Simulation summary

compound, symmetry, method, average volume per atom [Å^3/atom], expt.
tetragonal Zn3NiTi12, P4/mmm, r²SCAN, 16, -
hexagonal GaAgCa, P-6m2, r²SCAN, 22, -
hexagonal indium(II) telluride, P-6m2, r2SCAN+rVV10, 36, InTe (Fm-3m): volume = 29.22 Å³/atom (diffraction)
NdAg2Si2, I4/mmm, r²SCAN, 19, volume = 18.97 Å³/atom (diffraction)
cubic ZnCuPtTa, F-43m, r²SCAN, 15, -
Ni2VSn, C2/m, r²SCAN, 14, Ni2VSn (Fm-3m): volume = 13.74 Å³/atom (diffraction)
monoclinic PtNa2Se3, C2/m, r²SCAN, 22, -
orthorhombic CuTbB5O10, Ibam, r2SCAN+U, 10, CuTbB5O10 (Iba2): volume = 9.91 Å³/atom (diffraction)